NiPdAu2Sb8 [I4/mmm] by MACE-MPA-0 (machine-learned potential) (remark: without LO-TO splitting) => highest zone-center phonon 132 cm-1
TiPdAu [I4mm], under biaxial strain of -1% in the (110) plane by DFT (PBEsol) (remark: without LO-TO splitting) => highest zone-center phonon 227 cm-1
Ta3Ni [P4/mmm] by EAM (force field) (remark: without LO-TO splitting) => highest zone-center phonon 200 cm-1
1T-PdSe2 by rVV10 (remark: without LO-TO splitting) => highest zone-center phonon 210 cm-1 [measured: PdSe2 (orthorhombic puckered pentagonal layered, Pbca): highest zone-centre phonon 271.5 cm⁻¹ (300 K, Raman)]
10H-SiC [P3m1], external pressure of 8 GPa by r2SCAN meta-GGA (remark: without LO-TO splitting) => highest zone-center phonon 1000 cm-1 [measured: SiC (3-layer polytype, F-43m) at ambient pressure: highest zone-centre phonon 795 cm⁻¹ (Raman)]
CaYSeS [R3m] by PET-MAD-S 1.6 (machine-learned potential) (remark: without LO-TO splitting) => highest zone-center phonon 263 cm-1
Pd5AuCu2 [I4/mmm] by MACE-MPA-0 (machine-learned potential) (remark: without LO-TO splitting) => highest zone-center phonon 228 cm-1
BeO [P4_2/mnm], uniaxial ε_[100] = +4.5%, ε_⊥ = 0 by DFT (PBEsol) (remark: without LO-TO splitting) => highest zone-center phonon 941 cm-1 [measured: unstrained BeO (bromellite, P63mc): highest zone-centre phonon 1097 cm⁻¹ (Raman)]
NaBaAs [F-43m] by vdW-DF-C09 (remark: without LO-TO splitting) => highest zone-center phonon 151 cm-1
WRu2Ni [I4/mmm] by r2SCAN meta-GGA (remark: without LO-TO splitting) => highest zone-center phonon 216 cm-1
Nb5Ga [P2/m] by r2SCAN meta-GGA (remark: without LO-TO splitting) => highest zone-center phonon 241 cm-1
Rb2Mg2SbBi [P4mm] by PET-OMat-S (machine-learned potential) (remark: without LO-TO splitting) => highest zone-center phonon 239 cm-1
LaLuAg2Cu2Zn6 [Imm2], under biaxial strain of -1.6% in the (010) plane by SevenNet-l3i5 (machine-learned potential) (remark: without LO-TO splitting) => highest zone-center phonon 241 cm-1
TaRuCo [P63/mmc] by r2SCAN meta-GGA (remark: without LO-TO splitting) => highest zone-center phonon 270 cm-1
In3Ga3SSe5 [Cm], under biaxial strain of +1.5% in the (001) plane by rVV10 (remark: without LO-TO splitting) => highest zone-center phonon 290 cm-1
triclinic Mg2V2O7, (010)-plane biaxial strain: -3%, cell clamped out of plane by r2SCAN meta-GGA (remark: without LO-TO splitting) => highest zone-center phonon 1052 cm-1
Bi2Sb2S3 [R-3m] by r²SCAN+D3(BJ) (remark: without LO-TO splitting) => highest zone-center phonon 251 cm-1
TlAlF4 [P4/mmm] by r2SCAN meta-GGA (remark: without LO-TO splitting) => highest zone-center phonon 638 cm-1
In2GaAlN4 [R3m] by DFT (PBEsol) (remark: without LO-TO splitting) => highest zone-center phonon 763 cm-1
Y6InAgZn4 [I4/mmm] by HSE06 hybrid DFT (remark: without LO-TO splitting) => highest zone-center phonon 176 cm-1
La2AsBi [R-3m] by DFT (PBEsol) (remark: without LO-TO splitting) => highest zone-center phonon 143 cm-1
Zn6S5Se [R3m] by r2SCAN meta-GGA (remark: without LO-TO splitting) => highest zone-center phonon 339 cm-1
HfNb3PtIn [P1] by DFT (PBEsol) (remark: without LO-TO splitting) => highest zone-center phonon 229 cm-1
WF5 [C2/c], under biaxial strain of +1.2% in the (001) plane by r²SCAN+rVV10 (remark: without LO-TO splitting) => highest zone-center phonon 728 cm-1 [measured: unstrained WF5 (C2/m): highest zone-centre phonon 751 cm⁻¹ (powder, 295 K, ATR infrared spectroscopy)]